Computed values

When Rb2SnCl6 (Fm-3m) is measured, the optical gap is 4.42 eV (powder, diffuse reflectance). Within DSH, Rb2SnCl6 (R-3) is found to have a calculated smallest direct gap of 5.864 eV.